With DFT-HSE06, we obtain for Zr₃Pd₃Al₂Ga (space group No. 40) a calculated band gap of 0.00 eV.
Calculations on lead zirconium oxide (PbZrO₃) (space group No. 38) (uniaxial [001] strain of +1.5%) with r2SCAN+SOC yield a volume of 14.8 Å³/atom. Experimentally, unstrained PbZrO3 (Amm2) has a volume of 14.36 Å³/atom (diffraction).
Calculations on Zr3GeP (space group P1) (Cm order with 38% unlike pairs) with DFT-r2SCAN yield an electronic DOS in a window of about ±0.4 eV centered on the Fermi energy of 0.545 states/eV per atom and a relative energy E_rel (reference: Cmcm ordering) of 107.8 meV/atom.
With HSE06+BSE, we obtain for C₅H₁₀N₂Se₂ (space group No. 15) (in the C₅H₁₀N₂S₂ lattice) an E_b (lowest direct exciton) of 1.316 eV.
Calculations on L12 TiPd3 (space group Pm-3m) (-1.2% biaxial strain in the (111) plane) with DFT-r2SCAN (remark: doubtful: the average over energy may be far from the value at the Fermi level itself, and can even change the other way) yield an electronic DOS in a window of about ±0.2 eV centered on the Fermi energy of 0.490 states/eV per atom and an average band velocity magnitude at E_F of 2.318 10⁵ m/s.
With LAK, we obtain for delta′-NbN (space group P63/mmc) an electronic DOS in a window of about ±0.2 eV centered on the Fermi energy of 0.165 states/eV per atom and an average band velocity magnitude at E_F of 4.500 10⁵ m/s.
With DFT-r2SCAN, we obtain for MgHg₂Zn₂Te₅ (space group No. 160) a unit cell dimension a of 4.505 Å, a cell parameter along the c axis of 110.4 Å, a D_calc of 6.134 g/cm³ and a mean distance to the closest neighbouring atom of 2.722 Å.
Calculations on AuNi₄Cu₄In₃ (space group No. 156) (at 3 gigapascals) with DFT-r2SCAN yield an electronic DOS in a window of about ±0.4 eV centered on the Fermi energy of 0.452 states/eV per atom.